DFT results

compound	symmetry	measured	method	remark	highest optical phonon frequency at Γ [cm-1]
BiCdSe2Br	Pnma	-	r2SCAN+rVV10	without LO-TO splitting	203
InAlTeO$_6$	P-31c	-	r2SCAN	without LO-TO splitting	785
monoclinic AgSCN	-	highest zone-centre phonon 2150 cm⁻¹ (powder, Raman)	r2SCAN	without LO-TO splitting	2183
YS$_2$	P2$_1$/c	-	r2SCAN	without LO-TO splitting	399
VNICl$_3$	P-1	-	r2SCAN+U+rVV10	without LO-TO splitting	1059
monoclinic Cu$_2$SiS$_3$	-	-	r2SCAN	without LO-TO splitting	555
Rb2CoF6	Fm-3m	-	r2SCAN+U	without LO-TO splitting	634
Y$_3$AsO$_6$	Cmc2$_1$	-	r2SCAN	has imaginary modes; without LO-TO splitting	702
ordered GeTe$_{0.875}$Se$_{0.125}$	R3m	-	r2SCAN+rVV10	without LO-TO splitting	192
Sr3InP3	Pnma	-	r2SCAN+rVV10	without LO-TO splitting	314
Co$_5$GaS$_8$	F-43m	-	r2SCAN+U	without LO-TO splitting	409
InGa$_2$F$_9$	P321	-	r2SCAN	without LO-TO splitting	650
Cu$_2$Ga$_2$TeS$_3$	C2	-	r2SCAN	without LO-TO splitting	336
B$_8$O	Cm	-	r2SCAN	without LO-TO splitting	1172
NaPO$_3$	P-1	-	r2SCAN	without LO-TO splitting	1294
PtCrSnO$_6$	P4$_2$nm	-	r2SCAN	without LO-TO splitting	764
Na$_2$Cd(SeO$_4$)$_2$·2H$_2$O	P2$_1$/c	-	r2SCAN	without LO-TO splitting	3349
BaPdO$_3$	P6$_3$cm	-	r2SCAN	without LO-TO splitting	602
tetragonal Fe$_3$B	I-4	-	r2SCAN	without LO-TO splitting	548
tetragonal spinel Zn$_2$GeO$_4$	-	Zn2GeO4 (R-3): highest zone-centre phonon 802 cm⁻¹ (micro-Raman)	r2SCAN	without LO-TO splitting	722
Ca2CuScO3Se	P4/nmm	-	r2SCAN	has imaginary modes; without LO-TO splitting	687
AgV$_2$(PO$_4$)(P$_2$O$_7$)	C2/c	-	r2SCAN+U	without LO-TO splitting	1183
GdGa$_6$	P4/nbm	-	r2SCAN	has imaginary modes; without LO-TO splitting	264
Ga$_3$VO$_7$	R3m	-	r2SCAN	without LO-TO splitting	1014